DFT results

PbHgAsBr (R3m), on the lattice of CdHgAsBr by r2SCAN meta-GGA → calculated band-gap energy 0.0 eV
wurtzite MgSe by WC → calculated band-gap energy 2.5 eV; vs measured: MgSe (zinc blende, F-43m): band gap = 4.05 eV (300 K)
lead fluoride PbF2 (Fm-3m) by WC → calculated band-gap energy 4.3 eV; vs measured: band gap = 5.0 eV (CaF2 type, approximate)
Sc5PtSb3 (P63/mcm) by DFT (PBE) → calculated band-gap energy 0.0 eV
B2O3-I by DFT (PBEsol) → calculated band-gap energy 6.3 eV; vs measured: band gap = 9.0 eV (α, hexagonal)
ordered Mg0.5Zn0.5O (P3m1) by RPBE → calculated band-gap energy 1.9 eV; vs measured: Mg0.5Zn0.5O (alloy, P63mc): band gap = 4.5 eV (film)
ordered Hf0.6Zr0.4S0.6Se1.4 (P3m1), +0.75% biaxial strain in the (0001) plane by rVV10 → calculated band-gap energy 0.4 eV
zinc-blende BP (F-43m), +1.5% biaxial strain in the (001) plane by HSE06 hybrid DFT → calculated band-gap energy 1.7 eV; vs measured: unstrained BP (F-43m): band gap = 2.1 eV (indirect)